Simulation summary

GGA-PBEsol run on MoRu (110) (space group Pm-3m, no. 221), 6.6 Å film finished: calculated energy band gap = 0.00 eV; vs measured: bulk Mo0.5Ru0.5 (alloy): band gap 0 eV (a metal, no gap)
GGA-PBEsol run on BaBrSb (010) (space group Fdd2, no. 43), 5.1 Å film finished: calculated energy band gap = 0.92 eV
LAK run on C2Ge2Si7Sn (space group Cm, no. 8) finished: calculated energy band gap = 0.00 eV
HSE06 hybrid DFT run on MoSTe3W (space group C2/m, no. 12), nanosheet, 1 layer finished: calculated energy band gap = 1.54 eV
r²SCAN+rVV10 run on Mo2S5Se3W2 (space group Pm, no. 6) finished: calculated energy band gap = 0.86 eV
vdW-DF-C09 run on FeB-type SiTi (100) (space group Pnma, no. 62), 9.8 Å film finished: calculated energy band gap = 0.00 eV; vs measured: bulk SiTi (Pnma): band gap 0 eV (metallic, no gap)
GGA-PBE run on LiBiO3 (space group R-3c) finished: calculated energy band gap = 0.56 eV; vs measured: LiBiO3 (Pccn): optical gap 1.8 eV (diffuse reflectance)
HSE06@PBE run on BiSbSeTe2 (space group R3m, no. 160), nanosheet, 1 layer finished: calculated energy band gap = 1.12 eV
HSEsol run on S5SeTh2 (space group Pm, no. 6), nanosheet, 2 layers finished: calculated energy band gap = 2.57 eV
GW (G₀W₀@PBE) run on AlGa3N4 (space group Pm, no. 6) finished: calculated energy band gap = 3.68 eV; vs measured: AlGa3N4 (alloy, P63mc): band gap 3.95 eV (film, 106 nm, 300 K, spectroscopic ellipsometry)
PBEsol+D3(BJ) run on AlGaIn2O6 (space group R3, no. 146) finished: calculated energy band gap = 2.18 eV
HSE06@PBE run on Ge2SiSn (110) (space group I-42d, no. 122), 6.3 Å film, hydrogen-capped finished: calculated energy band gap = 1.96 eV
HSE06@PBE run on AlGa2N3 (010) (space group Imm2, no. 44), 9.5 Å film finished: calculated energy band gap = 3.35 eV; vs measured: AlGa2N3 (alloy, P63mc): band gap 4.09 eV (film, photoluminescence peak)
GGA-PBEsol run on AlInP2 (100) (space group Pmn2_1, no. 31), 8.0 Å film finished: calculated energy band gap = 1.84 eV; vs measured: In0.5Al0.5P (zincblende random alloy, F-43m): smallest direct gap 2.6 eV (film, low-temperature optical absorption)
HSE06 hybrid DFT run on Al3As2Sb (100) (space group Imm2, no. 44), 8.3 Å film finished: calculated energy band gap = 1.69 eV
HSE06@PBE run on SeTe2Zn3 (11-20) (space group P3m1, no. 156), 4.3 Å film finished: calculated energy band gap = 3.26 eV
GGA-PBE run on CuTiGe (space group Cmcm), (100) surface, 5.6 Å film finished: calculated energy band gap = 0.00 eV
SCAN run on Ge2Si5C (space group I-4), (100) surface, 5.3 Å film finished: calculated energy band gap = 0.73 eV
HSE06 hybrid DFT run on ZrN, (10-10) film, about 8 Å thick finished: calculated energy band gap = 0.00 eV
rSCAN run on HgZnSSe (space group P3m1), (11-20) surface, 4.0 Å film finished: calculated energy band gap = 2.20 eV
HSE06@PBE run on GeO4Sn (001) (space group P2_1/c, no. 14), 10.2 Å film finished: calculated energy band gap = 2.63 eV
HSE06@PBE run on MgO2Zn (11-20) (space group P-6m2, no. 187), 5.2 Å film finished: calculated energy band gap = 2.98 eV; vs measured: Mg0.5Zn0.5O (alloy): band gap 4.5 eV (film, metastable solid solution)
GGA-PBE run on CoTi (110) (space group Pm-3m, no. 221), 12.5 Å film (remark: doubtful) finished: calculated energy band gap = 0.00 eV; vs measured: bulk CoTi (Pm-3m): band gap 0 eV (a metal, no gap)
PBE+D3(BJ) run on SSeSn (space group C2/m, no. 12) finished: calculated energy band gap = 0.74 eV; vs measured: SSeSn (alloy, P-3m1): band gap 1.59 eV (nanostructure, diffuse reflectance)
PBE+D3(BJ) run on rocksalt GaN (space group Fm-3m, no. 225) finished: calculated energy band gap = 0.54 eV; vs measured: GaN (wurtzite, P63mc): band gap 3.4 eV (optical)
rev-vdW-DF2 run on W2MoS4Se2 (space group Cm) finished: calculated energy band gap = 0.95 eV
GGA-PBE run on CGe2Si3 (11-20) (space group P3m1, no. 156), 3.6 Å film finished: calculated energy band gap = 0.53 eV
HSE06 hybrid DFT run on BiSSbTe2 (space group R3m, no. 160) finished: calculated energy band gap = 0.67 eV
HSE06 hybrid DFT run on rutile SnO2 (space group P42/mnm), (001) surface, 6.5 Å film finished: calculated energy band gap = 2.22 eV; vs measured: SnO2 (P42/mnm): band gap 3.7 eV (n-type)
revPBE run on O2Ti (010) (space group Pnma, no. 62), 7.5 Å film finished: calculated energy band gap = 3.20 eV; vs measured: bulk O2Ti (phase not stated): band gap 3.1 eV (approximate)
GGA-PBE run on CsCl-type CsH (110) (space group Pm-3m, no. 221), 16.3 Å film finished: calculated energy band gap = 2.11 eV; vs measured: CsH (Fm-3m): band gap 4.4 eV (at zero pressure)
HSE06@PBE run on Al4GaInN6 (space group Pm, no. 6) finished: calculated energy band gap = 3.21 eV